Simulation summary

orthorhombic barium iodide (space group Pnma) by r2SCANh -> calculated least direct gap 4.41 eV
disodium octaborate (Na2B8O13) (space group P2_1/c) by B3LYP -> calculated least direct gap 7.37 eV
alpha-BaZn2As2 (space group Pnma) by r2SCANh -> calculated least direct gap 0.95 eV
tarapacaite (potassium chromate) by r2SCANh -> calculated least direct gap 4.28 eV
CaSiN2 (space group Pbca) by HSEsol -> calculated least direct gap 4.78 eV [measured: optical gap 4.5 eV (at an unstated temperature, by diffuse reflectance)]
EuTiO3 (space group Pm-3m) by r2SCAN0 -> calculated least direct gap 1.56 eV
defect chalcopyrite cadmium thiogallate (space group I-4) by B3LYP -> calculated least direct gap 3.27 eV [measured: smallest direct gap 3.25 eV (thiogallate, 300 K, forbidden transition, optical)]
Cs2Sb (space group Pnma), on the r2SCAN+rVV10 structure by r2SCAN0 -> calculated least direct gap 1.77 eV
K3B6O10Br (space group R3m) by B3LYP -> calculated least direct gap 6.84 eV
zinc blende indium phosphide, structure relaxed with r2SCAN+rVV10 by G0W0 from PBE -> calculated least direct gap 1.21 eV [measured: band gap 1.34 eV (zinc blende, 300 K)]
Cl2 Nb1 S2 (space group C2/m), structure relaxed with r2SCAN+rVV10 by G0W0 from r2SCAN, plus r2SCAN's shift by spin-orbit coupling -> calculated least direct gap 2.85 eV
H1 I3 O9 Sr1 (space group P2_1/c) by DFT-PBEsol -> calculated least direct gap 3.05 eV